DFT results

Experimentally, Ga0.75Al0.25As (alloy, F-43m) has a band gap of 1.81 eV (film, 300 K, direct, reflectivity). We ran DFT (LDA) on AlGa3As4 (Cc) and found that its calculated band gap is 0.76 eV. We ran DFT-PBE on Li2TaNbO6 (lithium tantalum niobium oxide) (C2) (+1% axial strain along [001] at fixed cross-section) and found that its mean electron effective mass is 2.09 electron masses. As measured, Mg (P63/mmc) has a longitudinal speed of sound of 5.74 km/s and a transverse speed of sound of 3050 m/s (mean value). As measured, Mg (hcp, P63/mmc) has a shear modulus of 17.3 GPa (polycrystal) and a Poisson's ratio of 0.29 (polycrystal). As measured, Mg (hexagonal, P63/mmc) has a Young's modulus of 45 GPa. We ran EAM (force field) on Mg (Fm-3m) and found that its shear modulus (Hill average) is 18.25 GPa, its Young's modulus (Hill average) is 47.23 GPa, its energy relative to the P63/mmc structure is 6.11 meV/atom, its Poisson's ratio (Hill average) is 0.294, its longitudinal speed of sound in a polycrystal is 5.928 km/s and its transverse speed of sound in a polycrystal is 3.203 km/s. When emplectite BiCuS2 (-1.5% strain applied along the [100] axis) is calculated with DFT-PBE, the longest distance from Bi to its first shell of neighbours is 2.694 Å and the mean transverse strain is 0.399 %. When Zn4S3Se (P3m1) (+2% (0001) biaxial strain, out-of-plane dimension fixed) is calculated with PBE0@PBE, the calculated band gap is 3.09 eV. We ran DFT (LDA) on In2BrI (Cm) ((001) biaxial strain, ε = -2%) and found that its energy relative to the unstrained cell is 3.081 meV/atom and its mean in-plane stress, positive in tension is -0.795 GPa. We ran optB86b-vdW on SnGe (tin germanide) (C2/m) and found that its density of states at the Fermi level is 0.503 states/eV per atom. We ran DFT-PBEsol on Ge4P2BrI (Cm) and found that its volume is 22.5 Å³ per atom. When GeSi5 (C2/m) (+1.2% biaxial strain in the (100) plane) is calculated with GFN1-xTB (tight binding), the volume is 22.7 Å³ per atom. When Mg6S3Se2Te (Cm) is calculated with DFT-PBEsol (remark: doubtful), the hole mass (harmonic mean over directions) is 0.695 m_e. When AgLiS (silver lithium sulfide) (Pnma) is calculated with DFT-PBEsol, the mean electron effective mass is 0.35 electron masses. We ran DFT (LDA) on BaSrTi2O6 (barium strontium titanium oxide) (Pmm2) and found that its volume is 11.9 Å³ per atom. When CdZn4S4Te (R3m) (+1% biaxial strain in the (0001) plane) is calculated with DFT-PBE, the energy relative to the unstrained cell is 1.348 meV/atom and the mean in-plane stress, positive in tension is 1.091 GPa. Measurements on SnNiTi (F-43m) find a volume of 17.47 Å³/atom (diffraction). We ran DFT-PBEsol on half-Heusler SnNiTi and found that its volume is 16.8 Å³ per atom. We ran PET-OMat-S (machine-learned potential) on TaAlN (tantalum aluminum nitride) (P4/nmm) and found that its elastic constant C11 is 349.2 GPa, its elastic constant C12 is 153.9 GPa, its elastic constant C13 is 80.91 GPa, its elastic constant C33 is 171.4 GPa and its elastic constant C44 is -26.53 GPa. We ran PET-OMat-S (machine-learned potential) on GaB2Al3N6 (P31m) and found that its formation energy is -1.03 eV per atom. In the lab, ZnSe (P63mc) shows a band gap of 2.83 eV (wurtzite). When wurtzite ZnSe is calculated with DFT-HSE06, the calculated smallest direct gap is 2.301 eV. When a sheet of GeSb2Se4 is calculated with optB86b-vdW (remark: doubtful), the ionization potential is 5.01 eV. We ran SCAN on GaAl2H9 (gallium aluminum hydride) (P-3m1) (remark: doubtful) and found that its density of states within about 0.4 eV of the Fermi level is 0.025 states/eV per atom. Experimentally, unstrained BaSnO3 (perovskite, Pm-3m) has a band gap of 3.0 eV (approximate). We ran DFT-PBE on cubic BaSnO3 (Pm-3m) (-1% uniaxial strain along [111]) and found that its calculated band gap is 0.94 eV. We ran DFT-PBEsol on Rb5PI2 (P4/mmm) (remark: without LO-TO splitting) and found that its highest zone-center phonon frequency is 126 cm⁻¹. We ran DFT-PBEsol on Cu6MnO8 (copper manganese oxide) (R-3m) (at the lattice parameters of Ni6MnO8) and found that its net magnetic moment is 0.18 μB per atom. When Sn3GeSe4 (Pm) ((001) biaxial strain, ε = +0.5%) is calculated with r²SCAN+rVV10, the hole mass (harmonic mean over directions) is 0.308 m_e, the energy relative to the unstrained cell is 0.274 meV/atom and the mean in-plane stress, positive in tension is 0.397 GPa. Experiment gives Sn (Fd-3m) a Debye temperature of 210 K (gray, calorimetric, low-temperature limit). Experiment gives Sn (I41/amd) a Poisson's ratio of 0.34 (polycrystal, rolled) and a transverse speed of sound of 1.67 km/s (298 K). Experiment gives Sn (bct, I41/amd) a Vickers hardness of 5 kgf/mm², or 0.049 GPa (annealed). Experiment gives Sn (phase not stated) a longitudinal speed of sound of 3.32 km/s (bulk (plate) velocity). We ran DFT (LDA) on α-Sn and found that its Poisson's ratio (Hill average) is 0.247, its Vickers hardness (empirical estimate) is 4.191 GPa, its longitudinal speed of sound in a polycrystal is 3.719 km/s, its transverse speed of sound in a polycrystal is 2.154 km/s and its elastic Debye temperature is 222.0 K. We ran GFN1-xTB (tight binding) on GeSi5N8 (Pm) (+3% uniaxial strain along [010]) (remark: without LO-TO splitting) and found that its highest zone-center phonon frequency is 848 cm⁻¹. Experiment gives unstrained CdTe (F-43m) a volume of 34.01 Å³/atom (diffraction). We ran DFT-PBE on CdTe (cadmium telluride) (-1% strain applied along the [111] axis) and found that its volume is 36.1 Å³ per atom. When Ga4Se3S (P3m1) is calculated with CHGNet 0.3.0+D3(BJ) (machine-learned potential), the volume is 23.0 Å³ per atom. We ran DFT-PBE on CsRbLi4Br6 (cesium rubidium lithium bromide) (C2/m) and found that its volume is 29.4 Å³ per atom. We ran MS2 on BaCaZr2O6 (barium calcium zirconium oxide) (Cmcm) and found that its calculated smallest direct gap is 3.787 eV. When a sheet of WReO6 (+1% biaxial strain in its plane) is calculated with DFT (LDA), the density of states within about 0.2 eV of the Fermi level is 0.261 states/eV per atom. Experimentally, V2H (C2/m) has a = 4.457, b = 3.002, c = 4.476 Å (powder, 300 K, on the paper's own axes). When β1-V2H is calculated with DFT-PBE, the lattice constant a is 4.436 Å, the lattice constant b is 2.953 Å, the lattice constant c is 4.452 Å, the density is 5.905 g/cm³, the mean distance to the nearest neighbour is 1.793 Å and the β of the conventional cell is 97.17 °. Experimentally, Al (Fm-3m) has a volume of 16.60 Å³/atom (diffraction). We ran PET-OMat-S (machine-learned potential) on Al (P6/mmm) and found that its volume is 17.1 Å³ per atom.